DFT results

Bi4Sb2Se9, nanosheet by PBE → E_f -0.34 eV atom⁻¹
Mg4I5Br3, nanosheet, +3% biaxial strain in its plane by HSE06@PBE → ionization energy 7.35 eV
In6P5As [Cm] by HSE06@PBE → calculated electronic band gap 0.89 eV
MgPbBi2 [P4/mmm], +1.2% biaxial strain in the (001) plane by PBEsol → volume 28.6 Å3/atom
CdCl2-type NiCl2 [R-3m], +1% biaxial strain in the (0001) plane by r2SCAN+rVV10 → largest local magnetic moment (spin contribution) 1.568 μ_B, E_strained − E_unstrained 1.285 meV per atom, average in-plane stress (tensile positive) 1.250 GPa; vs observed: unstrained NiCl2 (CdCl2 type, R-3m): ordered moment 2.11 μB (for Ni)
plumbous chloride (PbCl2) [P42/mnm] by LAK → conduction-band effective mass 0.67 m₀
BN [Fm-3m] by rVV10 → volume 5.5 Å3/atom; vs observed: BN (F-43m): volume 5.91 Å³/atom (diffraction)
diamond (carbon), +1.2% biaxial strain in the (001) plane by LCBOP (force field) → lowest zone-centre optic mode frequency (negative when imaginary) 989.0 cm⁻¹
Ba2CaHf3O9 [Amm2] by PBE → mass density 7.493 g/cm3, mean nearest-neighbour (NN) spacing 2.206 Å, lattice parameter along the a axis 4.178 Å, cell length b 5.915 Å, mean first-shell distance ⟨R⟩ for the Hf site 2.088 Å
HgMg3S2Se2 [P3m1], -2% biaxial strain in the (11-20) plane by MACE-MPA-0 (machine-learned potential) → E_strained − E_unstrained 4.572 meV per atom, average in-plane stress (tensile positive) -1.369 GPa
tetragonal BaTiO3 [P4mm], +1.6% biaxial strain in the (110) plane by GW (G0W0@LDA) → calculated smallest direct gap 3.756 eV; vs observed: unstrained BaTiO3 (tetragonal, P4mm): smallest direct gap 3.13 eV (single crystal, 298 K, from k^2 extrapolation, optical absorption edge)
L12 TaRh3 [Pm-3m] by PBEsol+SOC → density of states within about 0.2 eV of the Fermi energy 0.528 states/eV per atom, average Fermi velocity 5.302 10⁵ m/s
HfZrNbN3 [I4mm] by SevenNet-l3i5 (machine-learned potential) (remark: without LO-TO splitting) → highest phonon wavenumber at q = 0 (without LO–TO splitting) 533 cm⁻¹
In2CdS4 [Fd-3m] by LDA → calculated smallest direct gap 1.331 eV; vs observed: smallest direct gap 2.62 eV (300 K, absorption)
NaCl-type yttrium monobismuthide by MACE-MPA-0 (machine-learned potential) (remark: without LO-TO splitting) → highest phonon wavenumber at q = 0 (without LO–TO splitting) 127 cm⁻¹
GaAlO3 [Cm] by PET-OMat-S+D3(BJ) (machine-learned potential) → volume 10.1 Å3/atom